DFT results

| crystal | symmetry | system | functional | remark | result | experiment |
|---|---|---|---|---|---|---|
| C₁₈H₁₂N₄ | P1̄, triclinic | under biaxial strain of +3% in the (001) plane | DD-r2SCANH | - | calculated E_g^dir 3.405 eV | - |
| Pb2MnZnO2SeS | P3m1 | - | MACE-MPA-0 (machine-learned potential) | - | C44 6.46 GPa; Poisson's ratio (Voigt–Reuss–Hill average) 0.387; longitudinal wave speed c_L in a polycrystal 2.860 km s⁻¹; transverse sound velocity v_t of the polycrystalline aggregate 1.228 km s⁻¹; θ_D^el 148.4 K | - |
| BaFeRhO₆ | P312, trigonal | at 1.5 GPa | DFT-LDA | - | density of states within about 0.2 eV of the Fermi energy 0.321 states/eV per atom; spin polarization near the Fermi level 25.98 %; maximum local spin moment 1.580 μB | - |
| TiRhCuSn | F-43m | - | HSE | - | calculated band-gap energy 0.28 eV | - |
| FeVO4 | C2/m | - | r²SCAN | not the ground state | V/N 11.6 Å³ per atom | FeVO4 (Cmcm): volume = 11.86 Å³/atom (diffraction) |
| ZnPbTe₂ | P4/mmm, tetragonal | - | GGA-PBEsol | - | C13 17.89 GPa; C33 111.2 GPa; C44 14.11 GPa; Poisson's ratio (Voigt–Reuss–Hill average) 0.304; longitudinal wave speed c_L in a polycrystal 3.198 km s⁻¹; transverse sound velocity v_t of the polycrystalline aggregate 1.696 km s⁻¹ | - |
| MgLaNO | Pca2₁, orthorhombic | - | r²SCAN | - | length of lattice vector a 5.738 angstrom; lattice constant b 8.110 angstrom; cell length c 5.383 angstrom; density ρ 5.124 g/cm³; mean NN distance 2.114 angstrom | - |
| BaTiO3 | Amm2 | - | GGA-PBEsol | - | electron band mass 0.70 mₑ | BaTiO3 (P4mm): electron mass = 6.5 m_e (n-type) |
| Mn₂Fe₃Al₄ | P3̄m1, trigonal | - | mBEEF | doubtful: the cells may be in different spin or electronic states, so their differences needn't come from the stated change | net magnetic moment μ 1.33 μB/atom | - |
| LaTiAl2O6 | P4/mmm | on the lattice of LaYAl2O6 | r2SCAN+rVV10 | - | net magnetic moment μ 0.10 μB/atom | - |
| InGeP | R3m | - | DFT-LDA | doubtful: it includes the strain energy of another functional's geometry | formation energy from the elements 0.06 eV/atom | - |
| GaBN2 | P-4m2 | - | evGW0@r2SCAN | - | calculated band-gap energy 4.49 eV | - |